First-principles data

compound; symmetry; case; functional; remark; result; observed
B2Ga2In3N7; R3m; -; PET-OMAD-S (machine-learned potential); without LO-TO splitting; top zone-centre optical mode 1204 cm^-1; -
Nb4Ti; R-3m; -; GGA-PBEsol; -; ρ(300 K) 47.7 μΩ·cm; -
1T-tantalum diselenide; -; -1% axial strain in the [1-100] direction; rVV10; without LO-TO splitting; top zone-centre optical mode 252 cm^-1; -
calcium fluoride (CaF2); Fm-3m; -; evGW0@r2SCAN; -; calculated E_gap 11.25 eV; band gap 12.1 eV (bulk)
CrF6Mg; R-3; -; GGA-PBEsol; -; volume 12.7 Å³/atom; volume 12.29 Å³/atom (diffraction)
Au2BaP4; Fddd; under biaxial strain of +2% in the (010) plane; N12; -; calculated E_gap 0.25 eV; -
Mg5S3SeTe; Imm2; -; r2SCAN meta-GGA; without LO-TO splitting; top zone-centre optical mode 381 cm^-1; -
Ag3Au5; Amm2; -; EAM (force field); without LO-TO splitting; top zone-centre optical mode 168 cm^-1; -
HfN2Zn; R-3m; -; GGA-PBEsol; -; K0 213 GPa; -
GeSi9C2; Pmm2; +0.8% uniaxial strain along [100]; GFN1-xTB (tight binding); -; "E_strain 0.560 meV/atom; uniaxial stress σ (positive in tension) 1.297 GPa"; -
CNZr4; Cmmm; under biaxial strain of +1% in the (010) plane; HSE06 hybrid DFT; -; calculated E_gap 0.00 eV; -
Pd2Si2Zn; C2/m; -; r2SCAN-L; -; volume 16.3 Å³/atom; -
YWO4; C2/c; -; GGA-PBEsol; -; volume 11.9 Å³/atom; -
AlNaSnTe4; I-4; -; GGA-PBEsol; -; electron effective mass m* 0.42 m0; -
Be2SSe; I-42d; at 16 GPa; GGA-PBEsol; -; calculated E_gap 2.27 eV; -
AlCu2Ga2; P-3m1; -; GAM; -; ΔHf -0.01 eV atom⁻¹; -